When La₂AuAlSe₅ (space group P3m1, #156) is calculated with rev-vdW-DF2, the volume per atom is 27.5 Å3/atom. When CuAu-ordered In₀.₅Ga₀.₅Sb is calculated with vdW-DF, the volume per atom is 35.6 Å3/atom. We ran MACE-MPA-0 (machine-learned potential) on Pb₂TiNbO₆ (space group Pmm2, #25) and found that its volume per atom is 13.7 Å3/atom. We ran MACE-MPA-0 (machine-learned potential) on SrCaRu2O6 (space group I-42m) (+2.4% biaxial strain in the (001) plane) and found that its volume per atom is 12.5 Å3/atom. We ran PBEsol on TlF (space group Fm3̄m, #225) and found that its volume per atom is 21.0 Å3/atom. As measured, TlF (Pma2) has a volume of 21.63 Å³/atom (diffraction). When ZnGeN₂ (space group P6̄m2, #187) is calculated with r2SCAN+D3(BJ), the volume per atom is 12.6 Å3/atom. Experiment gives ZnGeN2 (Pna21) a volume of 11.40 Å³/atom (diffraction). We ran MEAM (force field) on δ-Pd2Al3 (space group P-3m1) (-1.5% biaxial strain in the (11-20) plane) and found that its volume per atom is 14.6 Å3/atom. We ran PBEsol on MgZn2-type ZrOs₂ (-2.4% (0001) biaxial strain) and found that its volume per atom is 16.1 Å3/atom. Experimentally, unstrained ZrOs2 (P63/mmc) has a volume of 16.57 Å³/atom (diffraction). We ran Vashishta (force field) on 2H-SiC (+1.5% (0001) biaxial strain) and found that its volume per atom is 10.4 Å3/atom. Experiment gives unstrained SiC (P63mc) a volume of 10.34 Å³/atom (diffraction). We ran PBE on Zr3ZnN (space group Cmcm) and found that its volume per atom is 17.2 Å3/atom. We ran PBE+D3(BJ) on AlB7N8 (space group Imm2) (at 3 GPa) and found that its volume per atom is 8.8 Å3/atom. We ran MACE-MPA-0 (machine-learned potential) on BaMnGe (space group P4/nmm, #129) (remark: doubtful: it relaxed to a cell whose proportions differ from the given one's by over 8%) and found that its volume per atom is 29.8 Å3/atom. Experiment gives it a volume of 26.93 Å³/atom (diffraction). We ran SevenNet-l3i5 (machine-learned potential) on MgCdZnO₃ (space group P3̄m1, #164) (-2% (112̄0) biaxial strain) and found that its volume per atom is 10.9 Å3/atom. When TiNiSi₄ (space group R3̄m, #166) is calculated with PBE, the volume per atom is 14.9 Å3/atom. We ran MEAM (force field) on α-Ti (space group P6₃/mmc, #194) (+0.5% (0001) biaxial strain) and found that its volume per atom is 17.5 Å3/atom. As measured, unstrained Ti (P63/mmc) has a volume of 17.66 Å³/atom (diffraction). When GeBiGaTe₄ (space group R3m, #160) (-1% (0001) biaxial strain) is calculated with rev-vdW-DF2, the volume per atom is 29.4 Å3/atom. We ran EAM (force field) on NiAg3 (space group P4/mmm) and found that its volume per atom is 15.9 Å3/atom. We ran PET-MAD-S 1.6 (machine-learned potential) on ordered Ba₀.₅Sr₀.₅Au₅ (space group P6/mmm, #191) (uniaxial strain ε = +1.6% along [0001]) and found that its volume per atom is 22.0 Å3/atom. We ran MACE-MPA-0 (machine-learned potential) on Al₃O₄ (space group Imma, #74) (remark: doubtful: it relaxed to a cell whose proportions differ from the given one's by over 8%) and found that its volume per atom is 9.6 Å3/atom. We ran MACE-MPA-0 (machine-learned potential) on Fe₄Pt (space group R3̄m, #166) and found that its volume per atom is 12.9 Å3/atom. When ordered ZnSe₀.₇₅Te₀.₂₅ (space group Cm, #8) (uniaxial strain ε = +3% along [010]) is calculated with PET-OMAD-S (machine-learned potential), the volume per atom is 24.0 Å3/atom. We ran LDA on TiReS4 (space group P-6m2) and found that its volume per atom is 17.1 Å3/atom. When HfWN2 (space group P-6m2) is calculated with PBEsol, the volume per atom is 10.6 Å3/atom. We ran WC on ordered Hf₀.₅Zr₀.₅Se₂ (space group P4̄m2, #115) (P = 2 GPa) and found that its volume per atom is 22.9 Å3/atom. When ordered Ge₀.₅Si₀.₅O₂ (space group Cmmm, #65) is calculated with WC, the volume per atom is 8.7 Å3/atom. When AlSb (space group I4̄m2, #119) is calculated with LDA, the volume per atom is 22.4 Å3/atom. Measurements on AlSb (F-43m) find a volume of 28.86 Å³/atom (diffraction). We ran PBE+U on Rb2Mn3O7 (space group P-421m) and found that its volume per atom is 18.6 Å3/atom. When B20 MnSi is calculated with MACE-MPA-0 (machine-learned potential), the volume per atom is 11.8 Å3/atom. As measured, it has a volume of 11.82 Å³/atom (diffraction). When SrCaZrCrO6 (space group Pmmm) is calculated with CHGNet 0.3.0 (machine-learned potential), the volume per atom is 12.9 Å3/atom. When ordered Ta₀.₅Nb₀.₅Co₃ (space group P4/mmm, #123) is calculated with PBE, the volume per atom is 12.0 Å3/atom. When CdHg7S6Te2 (space group P3m1) is calculated with Stillinger-Weber (force field), the volume per atom is 26.9 Å3/atom. When YRe₂SiC (space group Cmcm, #63) (+2% (001) biaxial strain) is calculated with PBE, the volume per atom is 16.0 Å3/atom.